First-principles data

Within SevenNet-0 (machine-learned potential), IrPdSi₄ (R3̄m) (pressurized to 2 GPa) is found to have a volume of 15.6 Å³ per atom.
NaCl-type KI (pressurized to 4.5 GPa) was studied in PET-OMat-S (machine-learned potential), where its volume equals 36.5 Å³ per atom. Experimentally, KI (Fm-3m) at ambient pressure has a volume of 43.78 Å³/atom (diffraction).
Within DFT (PBEsol), TaNbO₅ (Pmm2) is found to have a formation energy of -2.83 eV per atom.
Pb₃Si₃C₂ (P3m1) was studied in DFT (PBEsol), where its density of states within about 0.2 eV of the Fermi level equals 0.381 states/eV per atom.
Within DFT (PBE), Ta₄NbMoC₂N₄ (P3m1) is found to have a density of 12.52 g/cm³, a mean distance to the nearest neighbour of 2.217 Å, a lattice constant a of 2.966 Å, a lattice constant c of 17.29 Å and a mean distance from the Mo site to its 6 nearest neighbours of 2.199 Å.
Hg₆STe₅ (Cm) was studied in DFT (PBE) (remark: doubtful), where its formation energy equals -0.13 eV per atom.
Within r2SCAN meta-GGA, CdZnGe2O6 (R3) (remark: doubtful) is found to have a hole mass (harmonic mean over directions) of 2.563 m_e.
Within DFT (PBE), Rb₂PbO₃ (Cmcm) (remark: without LO-TO splitting) is found to have a highest zone-center phonon of 566 cm⁻¹.
Within DFT-LDA, WTaIrPt (Pmm2) is found to have a density of states within about 0.2 eV of the Fermi level of 0.675 states/eV per atom and a mean Fermi velocity of 4.194 10⁵ m/s.
Fe4Co5Pt (Cmmm) was studied in DFT (PBEsol), where its magnetic moment equals 1.94 μB per atom.
Within EAM (force field), MoFeAl6 (C2/m) (-1.2% biaxial strain in the (100) plane) (remark: doubtful: it relaxed to a cell whose proportions differ from the given one's by over 8%) is found to have an energy relative to the unstrained cell of 1.618 meV/atom and a mean in-plane stress, positive in tension of -1.331 GPa.
YScIn₂N₄ (Pmm2) was studied in DFT (PBE) (remark: doubtful), where its hole mass (harmonic mean over directions) equals 0.694 m_e.
Within DFT (PBEsol), Sr₂TiFeO₆ (Fm3̄m) is found to have a formation energy of -2.68 eV per atom.
Within EAM (force field), Co₉PtNi₂ (P4/mmm) is found to have an elastic constant C44 of 98.99 GPa, a Poisson's ratio (Hill average) of 0.346, a longitudinal speed of sound in a polycrystal of 5.047 km/s, a transverse speed of sound in a polycrystal of 2.447 km/s and an elastic Debye temperature of 364.4 K.
TiSn₃O₈ (I4̄2m) was studied in PW91, where its hole mass (harmonic mean over directions) equals 2.109 m_e.
CuBiTe₂ (R3̄m) was studied in SevenNet-0 (machine-learned potential), where its formation energy equals -0.11 eV per atom. In experiments on CuBiTe2 (phase not stated), the formation enthalpy is -61.3 kJ/mol (298 K, EMF).
ordered Si₀.₂₅Ge₀.₇₅ (P3m1) (biaxially strained by -0.75% in the (0001) plane) was studied in Tersoff (force field), where its volume equals 21.7 Å³ per atom.
Within PET-MAD-S 1.6 (machine-learned potential), InAl₂N₃ (I4̄m2) is found to have a lowest optical phonon at the zone centre (negative if imaginary) of 164.9 cm⁻¹.
Mg2SSe (R-3m) was studied in mBJ, where its computed smallest direct gap equals 3.766 eV.
ordered Hf₀.₅Ti₀.₅NbO₄ (Cmm2) (biaxially strained by +1.5% in the (010) plane) was studied in LAK, where its largest spin moment on one atom equals 0.656 μB.
MnFePt₆ (P4/mmm) was studied in MS2 (remark: doubtful: it includes the strain energy of another functional's geometry), where its formation energy equals -0.34 eV per atom.
Cu₂VN₂Br (P6̄m2) was studied in DFT-LDA, where its density of states within about 0.2 eV of the Fermi level equals 0.863 states/eV per atom, its spin polarisation near the Fermi level equals -1.05 % and its largest spin moment on one atom equals 0.088 μB.
MoTeO₆ (Pmn2₁) was studied in r2SCAN+rVV10 (remark: doubtful: it includes the strain energy of another functional's geometry), where its formation energy equals -1.40 eV per atom.
TaMo₃S₅Se₃ (Pm) was studied in PBE+D3(BJ), where its density of states within about 0.4 eV of the Fermi level equals 0.233 states/eV per atom.
LuYSc2O6 (Imm2) was studied in r2SCAN meta-GGA, where its volume equals 12.4 Å³ per atom.
Within DFT (PBE), BaPdO₂ (Imma) (keeping the PbPdO₂ lattice) is found to have a mean distance to the nearest neighbour of 2.130 Å.
Within vdW-DF-C09, MoAs2 (I4/mmm) is found to have a volume of 16.3 Å³ per atom. In experiments on MoAs2 (C2), the volume is 16.77 Å³/atom (diffraction).
Within HSE03, a free-standing 2D crystal of ordered Hf₀.₅Ti₀.₅SSe (biaxial strain ε∥ = +0.8%) is found to have a computed smallest direct gap of 0.816 eV.
rutile HfO₂ (P4₂/mnm) was studied in PBE0@PBE, where its computed band gap equals 6.67 eV. Measurements on HfO2 (phase not stated) find a band gap of 5.65 eV (300 K).
ordered Cs₀.₅Li₀.₅Te (P6₃/mmc) was studied in DFT (PBE), where its density equals 3.942 g/cm³, its mean distance to the nearest neighbour equals 3.130 Å, its lattice constant a equals 5.014 Å, its lattice constant c equals 15.29 Å and its mean distance from the Cs site to its 6 nearest neighbours equals 3.786 Å.
Within r2SCAN meta-GGA, ordered Ta₀.₅Nb₀.₅O₂ (Cmmm) is found to have a density of states within about 0.2 eV of the Fermi level of 0.449 states/eV per atom.
cubic KZnF₃ was studied in DFT (PBEsol), where its static dielectric constant equals 9.6. In experiments on it, the static permittivity is 8.85.